DFT results

Task: estimate the PBEsol0 result for rocksalt SrTe [Fm-3m, No. 225].
Answer: computed smallest direct gap 3.605 eV
Experimentally, it has a smallest direct gap of 3.6 eV (optical spectroscopy).